According to PBE, NaScZr2O6 (Amm2) has a lowest zone-center optical phonon frequency (negative if imaginary) of -82.64 cm⁻¹.

At the LDA level, trigonal ordered Cd<sub>0.5</sub>Zn<sub>0.5</sub>S<sub>0.5</sub>Se<sub>0.5</sub> (P3m1) (under uniaxial strain of +3.6% in the [0001] direction) (remark: doubtful: the gap is so narrow that the bands may be inverted) shows a harmonic average of the effective mass of holes over crystal directions of 0.149 m_0.

According to r2SCAN, Co3Nb4O12F2 (R-3m) has a largest local magnetic moment (spin contribution) of 2.760 μ_B.

According to PBE, monoclinic AgFeGa<sub>4</sub>Se<sub>8</sub> (C2) ([010]–[100] shear strain: +2.25%) has a net magnetization of 0.29 μB per atom.

According to PET-OMAD-S (machine-learned potential), tetragonal CsSnClIBr (P4/mmm) (under uniaxial strain of +1.2% in the [100] direction) has a strain energy per atom of 0.767 meV per atom and a uniaxial normal stress (compression negative) of 0.516 GPa.

At the PBE level, orthorhombic MgGeN2 (Pna21) (-1.5% biaxial strain in the (001) plane) shows a cell length a of 5.466 Å, a unit-cell parameter b of 6.559 Å, a c lattice constant of 5.269 Å, a ρ of 4.393 g/cm^3, an average distance from each atom to its closest neighbor of 1.916 Å and a d<sub>min</sub>(Ge–first shell) of 1.862 Å. In the lab, MgGeN2 (wurtzite-derived orthorhombic, Pna21) shows a = 5.494, b = 6.611, c = 5.166 Å (powder, on the paper's own axes). In the lab, unstrained MgGeN2 (Pna21) shows a density of 4.41 g/cm³ (X-ray density, X-ray powder diffraction).

According to r2SCAN, monoclinic ordered In<sub>0.25</sub>Al<sub>0.75</sub>As<sub>0.25</sub>P<sub>0.75</sub> (Cm) has an atomic volume of 22.3 Å3/atom.

At the LDA level, a freestanding sheet of GeAsSe (+1% in-plane biaxial strain) shows a computed bandgap of 1.75 eV.